DFT results

- Ag4 F5 Na1 [I4/mmm, no. 139]: a fit to the RPA's screening (on r²SCAN's bands) inverse screening radius 1.40 Å⁻¹
- Sr2Al6O11 [Pnnm]: r²SCAN (on a learned potential's structures, which DFT didn't relax again where its forces were small, with any size correction from that potential's own relaxations) (remark: here with no correction for the supercell's size) copper interstitial migration energy along the most favorable pathway 1.766 eV
- Y3Ni4Si4 [Immm]: r2SCAN shear modulus 58 GPa, E 150 GPa
- LiWO3 [R3c]: r²SCAN+rVV10 mass density 7.72 g/cm³, signed distance to the hull of all other phases (positive above) 43 meV per atom, cohesive energy 6.02 eV per atom, N(E_F) 0.27 per eV per atom
- (202̄1) Ce1 Cu1 In1 surface [P6̄2m, no. 189]: r2SCAN surface energy per unit area 1.06 J/m2
- Bi4SeS5 [C2/m], interstitial Cl: the study of a defect (r²SCAN+rVV10, against HSE06's band edges) E_form (mid-gap Fermi level, growth conditions favoring the defect) 0.17 eV, ΔE_f of the interstitial (E_F at mid-gap, μ of the pure element) -1.19 eV
- (112̄0) As1 O3 Sc1 surface [R3m, no. 160]: r2SCAN surface energy per unit area 1.05 J/m2
- CaPb2O2Br2 [C2/m], (010) surface: band alignment in G0W0 (on r²SCAN's bands) (remark: about 1.3 eV more on a face of like energy) G0W0 ionization potential 6.33 eV, EA (G0W0) 2.43 eV
- (010) Ba2 Nb2 O7 surface [Cmcm, no. 63]: r2SCAN surface energy per unit area 0.31 J/m2
- Ba2Ag2Se3 [R-3m]: an optimally tuned hybrid (PBE-based, with a spin-orbit correction) theoretical lowest direct band gap minus fundamental band gap from the optimally tuned hybrid 0.00 eV
- Fe8 Ir1 [I4/mmm, no. 139]: r2SCAN net spin moment 2.50 μB/atom
- ordered Ba₁.₈₇₅Sr₀.₁₂₅MnI₆ [P1, no. 1]: r²SCAN+U+rVV10 theoretical E_g (with SOC) 3.27 eV
- Pd2 Sr1 Zn9 [I4₁/amd, no. 141]: HSE06 theoretical band-gap energy 0.00 eV
- ordered GaAs₀.₂₅P₀.₇₅ [P4̄3m, no. 215]: an optimally tuned hybrid (PBE-based) tuned SR EXX fraction 22.5 %, spread of the Wannier function used for tuning 3.44 Å²
- Bi1 Ca1 Li1 [Pnma, no. 62]: G0W0 with spin-orbit coupling theoretical band-gap energy 1.01 eV
- (53̄2̄2) Ag6 In1 Li12 surface [R3̄, no. 148]: r2SCAN E_vac − E_F 3.20 eV
- Li2CdSnS4 [Pmn21]: HSE06 theoretical band-gap energy 3.07 eV; vs lab value: band gap 3.26 eV (orthorhombic)
- Al2 Ca1 O4 [P2₁/m, no. 11]: r2SCAN particle elongation (Gibbs–Wulff construction) 1.23, ECS flatness 1.01, Wulff area fraction of the main facet family 25 %, area-averaged γ of the equilibrium crystal shape (ECS) 1.259 J/m2, formation energy ΔE_f for a 5 nm crystallite -3.215 eV per atom, sphericity (Wulff construction) 0.87
- alpha-PbO2-type GeO₂: HSE06 theoretical E_g^dir 4.07 eV; vs lab value: GeO2 (rutile, P42/mnm): band gap 4.68 eV (10 K, optical absorption)
- (110) c-BN surface: r²SCAN+rVV10 (remark: about 0.6 eV less on a face of like energy) semilocal EA 2.29 eV, semilocal IP 7.25 eV; vs lab value: BN (cubic, F-43m): electron affinity -0.3 eV
- HgCd3Te4 [I-42m], (103) surface: r²SCAN+rVV10 surface energy per unit area 0.45 J/m2
- Ta1 Ti2 Tl1 [P4/mmm, no. 123], non-spin-polarized: r2SCAN mass density 10.81 g/cm³, cohesive energy 4.89 eV per atom, N(E_F) 0.846 per eV per atom
- Mn3 Ta1 [Fm3̄m, no. 225], elements: metals: r2SCAN ΔE for the lowest-energy site swap of two unlike atoms 0.02 eV
- In1 Sc2 Se1 [P6₃/mmc, no. 194], neutral Se monovacancy (V_Se): r2SCAN change in total supercell magnetisation on introducing a vacancy 0.00 Bohr magnetons